Simulation summary

post-perovskite MgGeO3 (space group Cmcm) was studied in TASK, where its theoretical band-gap energy equals 4.7 eV. Experiment gives MgGeO3 (Pbca) an optical gap of 5.68 eV (polycrystal, 295 K, diffuse reflectance).
CdCaK₂Sb₂ (space group #115) (uniaxially strained by +1.2% along [100]) was studied in r²SCAN, where its energy relative to the unstrained structure equals 0.664 meV/atom and its uniaxial stress (tension positive) equals 0.507 GPa.
Be2SSe (space group I-42d) (at 8 GPa) was studied in r²SCAN, where its atomic volume equals 15 Å³/atom.
Within r²SCAN, CdCuCsTe₂ (space group #67) is found to have an ε(0) of 10.
Ti₃SnS₈ (space group #12) was studied in r2SCAN+D3(BJ), where its frequency of the lowest Γ-point optical mode (negative values denote imaginary frequencies) equals -98.66 cm⁻¹.
Sn₂LiKBr₆ (space group #146) was studied in r2SCAN+D3(BJ)-ATM, where its frequency of the lowest Γ-point optical mode (negative values denote imaginary frequencies) equals 31.11 cm⁻¹, its direction-averaged optical dielectric constant equals 4.249 and its long-wavelength refractive index n∞ averaged over polarisation directions equals 2.061.
Ga₆ZnSiN₈ (space group #111) was studied in PET-MAD-S 1.6 (machine-learned potential) (remark: without LO-TO splitting), where its highest-frequency Γ mode without LO–TO splitting equals 801 cm⁻¹.
PbSnGe₃Si₃ (space group #6) (+2% (001) biaxial strain, out-of-plane dimension fixed) was studied in PET-OMAD-S (machine-learned potential), where its frequency of the lowest Γ-point optical mode (negative values denote imaginary frequencies) equals 43.15 cm⁻¹.
Within GGA-PBEsol, K₆OTe₂ (space group #225) is found to have a direction-averaged optical dielectric constant of 4.301, a long-wavelength refractive index n∞ averaged over polarisation directions of 2.074 and a birefringence (ne − no) of 0.000.
ZrAg₃LiSe₄ (space group #215) was studied in HSE, where its atomic volume equals 27 Å³/atom.
ordered RuGa₀.₅Al₀.₅ (space group #123) was studied in SG4, where its Debye temperature (elastic) equals 487.4 K.
Within AM05, NbCo₂Si₂ (space group #139) is found to have a frequency of the lowest Γ-point optical mode (negative values denote imaginary frequencies) of 157.0 cm⁻¹.